Simulation summary

* TaSn₂ [No. 140]: r²SCAN+SOC mean atomic volume 22.3 A^3/atom; vs measured: TaSn2 (Fddd): volume = 22.04 Å³/atom (diffraction)
* TaWMo₂N₄ [No. 5], neutral Ta_Mo (site 2 of 2), supercell of 24 atoms: r2SCAN electronic DOS in a window of about ±0.4 eV centered on the Fermi energy 0.467 states/eV per atom
* MnRhTe, (110) thin film, approximately 11 Å thick, indexed in the unit cell of the ordered structure: PBEsol electronic DOS in a window of about ±0.2 eV centered on the Fermi energy 0.448 states/eV per atom, spin polarization around the Fermi energy 91.27 %, maximum site-projected spin moment 3.908 Bohr magnetons
* Ta₂Ir₂Au [No. 127]: SevenNet-l3i5 (machine-learned potential) modulus of rigidity (Hill average) 39.51 GPa, Hill Young's modulus EH 112.1 GPa, C11 249.0 GPa, C12 215.5 GPa, C13 212.6 GPa, C33 290.5 GPa
* Ni2CuS6 [C2/m]: SG4 electronic DOS in a window of about ±0.4 eV centered on the Fermi energy 0.544 states/eV per atom
* TiTaNi₂Si₄ [No. 25]: r2SCAN enthalpy of formation -0.38 eV per atom
* (100) NbZnGa surface [No. 129], 9.2 Å thick: WC electronic DOS in a window of about ±0.2 eV centered on the Fermi energy 0.584 states/eV per atom
* Zr₅Sn₃P [No. 193], Pb_Sn, site fraction 1/12: BEEF-vdW (remark: doubtful: it includes the strain energy of another functional's geometry) substitutional energy 0.85 eV